CuC10N2H8Cl4 (P-1): calculated and measured properties

Volume
- calculated, r2SCAN+rVV10: 12.33 Å³/atom
- lab: 13.16 Å³/atom (150 K, diffraction)